DFT results

Sc4RhPd3(110) (P4/mmm, No. 123), 9.1 Å film / DFT (LDA) / E_vac − EF: 3.41 eV
Nb2WCN2(11-20) (P-6m2, No. 187), 5.9 Å film / hybrid DFT (HSE06) / density of electronic states g(E) within roughly 0.2 eV on either side of the Fermi level: 0.336 states/eV per atom
TaNbMo2Se8 (Cm, No. 8) / MS-B86bl (remark: doubtful: it includes the strain energy of another functional's geometry) / formation energy from the elements: -0.67 eV/atom
ZrTaC, (110) surface slab, about 9 Å thick (on the ordered crystal's own axes), with B for the outermost C / DFT (PBEsol) / E_vac − EF: 3.38 eV
CoCu(11-20) (R-3m, No. 166), 6.2 Å film / hybrid DFT (HSE06) / E_vac − EF: 4.23 eV
KGaSb4 (Pnma, No. 62), silicon substituting for gallium, 1 in 8 / hybrid DFT (HSE06) (remark: doubtful) / substitution energy E_sub: 1.10 eV
tetragonal AIS, vanadium substituting for silver, 10% V / DFT (PBEsol) (remark: doubtful: the moment doesn't fit the electron count, so bands are partly filled on this k-mesh) / theoretical largest spacing between adjacent energy levels near the Fermi level: 0.340 eV / theoretical HOMO-LUMO gap: 0.000 eV [lab value: undoped AgInS2 (chalcopyrite, I-42d): band gap 1.9 eV (direct, at unspecified low temperature, electroreflectance)]
Ti2Ag(100) (I4/mmm, No. 139), 4.4 Å film / PBEsol+DMFT / largest long-lived d-shell local moment in the paramagnetic state: 0.644 Bohr magnetons / largest instantaneous d-shell magnetic moment: 1.784 Bohr magnetons / QP mass enhancement: 1.534
Sc2V2As3PO16 (Cm, No. 8) / hybrid DFT (HSE06) / largest atomic spin magnetic moment: 1.870 Bohr magnetons
ordered CaMg1.5Zn0.5 (R-3m, No. 166), neutral interstitial oxygen atom, 24-atom cell, from the pure elements / DFT (PBEsol) (remark: doubtful) / formation energy E_f: -4.70 eV
NbVO5 (Pnma, No. 62), gallium substituting for vanadium, 1 in 4 / DFT (r2SCAN) / lattice parameter along the a axis: 12.01 Å / b-axis length: 5.586 Å / c: 7.003 Å / mean dopant-site bond length (CN = 4): 1.810 Å / change in average atomic volume: 1.748 %
A15 V3Si (Pm-3n) / hybrid DFT (HSE06) / cell volume per atom: 12.7 Å3/atom [lab value: volume 13.03 Å³/atom (diffraction)]
MgFeF4 (C2/c), Cl substituting for F (next to 1 Fe and 2 Mg), 1 in 16 / DFT (r2SCAN) / total spin moment ms of the cell: 16 Bohr magnetons / largest atomic spin magnetic moment: 3.566 Bohr magnetons
BaZn2AsSb (P4/nmm, No. 129) / OFR2 / density of electronic states g(E) within roughly 0.2 eV on either side of the Fermi level: 0.251 states/eV per atom
PtNiGe2 (P21/m), (010) surface, 5.4 Å film / DFT (r2SCAN) / mean NN distance: 2.354 Å / film thickness (nucleus to nucleus): 3.562 Å / shortest interatomic distance d_min: 2.292 Å
AuAg5(10-10) (P-62m, No. 189), 17.1 Å film / GAM / E_vac − EF: 4.02 eV
NaCuC2 (P4/mmm), (110) surface, 15.8 Å film / hybrid DFT (HSE06) / E_surf: 0.16 J/m²
Fe5Co4Pd (P4/m) / EAM (force field) (remark: without LO-TO splitting) / highest-frequency Γ mode without LO–TO splitting: 294 cm⁻¹
Na4BrI3 (Pm-3m) / DD-RSH-CAM / theoretical largest spacing between adjacent energy levels near the Fermi level: 6.021 eV / theoretical HOMO-LUMO gap: 6.021 eV
HfZrPtSe6 (Cm, No. 8), chromium substituting for platinum, 16.7% Cr / hybrid DFT (HSE06) (remark: doubtful: the k-mesh, or the interpolation on it, may be too coarse) / total spin moment ms of the cell: 2 Bohr magnetons
Cd4SnS3Te2 (Cm, No. 8) / DFT (r2SCAN) / lattice parameter along the a axis: 7.076 Å / b-axis length: 4.085 Å / c: 16.81 Å
Ti6NbVCo8 (I4/mmm, No. 139) / DFT (r2SCAN) (remark: doubtful: the run may have ended in a false, metastable or unconverged electronic or spin state) / magnetic moment per atom: 0.40 μB per atom
magnesium telluride (Fm-3m, No. 225) / PET-OMat-S (machine-learned potential) / bulk elastic modulus: 46 GPa
Y4PtAl3 (Pmm2, No. 25), neutral aluminum monovacancy (site 2 of 3), 32-atom cell / DFT (r2SCAN) / maximum host-atom displacement: 0.194 Å